DFT results

1. triclinic MgS3Ti [P1, no. 1], +2.25% shear, axes [100] and [010]: r²SCAN strain energy per atom 0.944 meV atom⁻¹, shear component of the stress tensor 0.672 GPa
2. orthorhombic CaH4Pb [Pmn2_1, no. 31]: PBEsol atomic volume 12 A^3/atom
3. orthorhombic Br2MnO2Ti [Pmm2, no. 25]: TPSS highest spin moment of any atom 4.382 μ_B
4. rhombohedral HfNiO3 [R-3, no. 148]: SevenNet-l3i5 (machine-learned potential) frequency of the lowest Γ-point optical mode (negative values denote imaginary frequencies) 110.1 cm-1
5. cubic ordered Al0.25In0.75As [P-43m, no. 215]: HSE06 computed smallest valence-to-conduction band gap at the same k-point 1.099 eV
6. monoclinic SSeSn [P2/m, no. 10]: vdW-DF-cx atomic volume 24 A^3/atom
7. orthorhombic Fe3Ni3Si2 [Pmmm, no. 47]: LDA density of states within about 0.2 eV of the Fermi energy 0.764 states/eV per atom, spin polarisation of the electronic states near the Fermi level -57.98 %, highest spin moment of any atom 2.012 μ_B
8. tetragonal Ca4MnO8Ru [P4/mmm, no. 123]: r²SCAN computed Eg sampled on the k-grid (possibly larger than the full-zone gap, set to 0 when less than 0.1 eV) 0.00 eV
9. tetragonal Fe2SnV [I4/mmm, no. 139], ε_biax = +1.5% in the (100) plane: SevenNet-l3i5 (machine-learned potential) atomic volume 14 A^3/atom; vs experimental value: unstrained Fe2SnV (Fm-3m): volume = 13.23 Å³/atom (diffraction)
10. trigonal GeS5Se5Sn4 [P3m1, no. 156], -3% strain applied along the [11-20] axis: PBE+D3(BJ) atomic volume 23 A^3/atom
11. rhombohedral ordered Ge0.2Si0.8C [R3m, no. 160], ε_biax = +3% in the (0001) plane: PBEsol electron effective mass m* 0.32 m_e
12. trigonal CrN3NbTi [P-3m1, no. 164]: WC net magnetic moment μ 0.4 μ_B/atom
13. trigonal ordered Sc0.5Ga0.5N [P3m1, no. 156]: PET-MAD-S 1.6 (machine-learned potential) ΔHf -1.2 eV atom⁻¹
14. monoclinic Ge2HfSi2Zr3 [Pm, no. 6]: optB86b-vdW computed band gap 0.0 eV
15. orthorhombic O2Sn [Fddd, no. 70]: r²SCAN atomic volume 23 A^3/atom; vs experimental value: O2Sn (P42/mnm): volume = 11.92 Å³/atom (diffraction)
16. zinc-blende InP [F-43m, no. 216], ε_biax = +1% in the (001) plane: Vashishta (force field) atomic volume 25 A^3/atom; vs experimental value: unstrained InP (F-43m): volume = 25.03 Å³/atom (diffraction)
17. trigonal ordered MoS0.5Se1.5 [P3m1, no. 156], ε_biax = +2% in the (0001) plane: LDA mh* (harmonic average over directions) 0.809 m_e, strain energy per atom 11.54 meV atom⁻¹, mean in-plane normal stress in the tension-positive convention 4.732 GPa
18. orthorhombic ordered W0.5Mo0.5O3 [Cmm2, no. 35], Cmm2 configuration 1 as starting geometry: PBEsol computed band gap 1.0 eV
19. tetragonal InLaN2 [P4/mmm, no. 123]: r²SCAN atomic volume 16 A^3/atom
20. cubic Cd3Y [Fm-3m, no. 225]: PBEsol (remark: without LO-TO splitting) highest phonon wavenumber at q = 0 (without LO–TO splitting) 161 cm-1
21. monoclinic HfO6Zr2 [C2, no. 5], -2.4% strain applied along the [100] axis: PBEsol strain energy per atom 1.752 meV atom⁻¹, longitudinal stress in uniaxial tension (+) or compression (−) -0.857 GPa
22. tetragonal Ba2MnO6Ti [P4/mmm, no. 123]: PET-OMat-S (machine-learned potential) (remark: not the ground state) Voigt–Reuss–Hill shear modulus 93.87 GPa, Young's modulus (Voigt–Reuss–Hill average) 229.0 GPa, elastic stiffness c11 227.4 GPa, elastic stiffness c12 87.15 GPa, elastic stiffness c13 85.69 GPa, elastic stiffness c33 256.9 GPa
23. hexagonal Co3Ge2SiTi3 [P-6, no. 174]: r²SCAN atomic volume 13 A^3/atom
24. orthorhombic ordered Ga0.5Al0.5P [Pmc2_1, no. 26], -1.2% strain applied along the [001] axis: PBEsol cell parameter a 3.859 angstrom, lattice parameter b 6.677 angstrom, lattice constant c 6.256 angstrom, mass density 3.269 g cm⁻³, ⟨dNN⟩ 2.354 angstrom, shortest P–neighbor distance in the first coordination shell 2.350 angstrom
25. orthorhombic AlInO4Zn [Imma, no. 74], -1.5% strain applied along the [010] axis: r²SCAN atomic volume 11 A^3/atom
26. hexagonal As2Cu4Se [P-6m2, no. 187]: optB88-vdW density of states within about 0.2 eV of the Fermi energy 0.669 states/eV per atom
27. KTlBr2 [P-3m1]: PBEsol atomic volume 35 A^3/atom
28. rutile (O2Ti), ε_biax = +3.6% in the (001) plane, all other strains zero: GW (G0W0@PBE) computed band gap 3.1 eV; vs experimental value: unstrained O2Ti (rutile, P42/mnm): band gap = 3.0 eV (bulk)
29. K4TiSe4 [P-43m]: LDA ΔHf -1.2 eV atom⁻¹
30. orthorhombic NbO4Y [Cmmm, no. 65]: PBE longest Y bond length in the first coordination shell 2.312 angstrom
31. orthorhombic CrGeMn [Ima2, no. 46]: PBE atomic volume 13 A^3/atom
32. O3-CrNaO2: PBEsol (remark: not the ground state) atomic volume 10 A^3/atom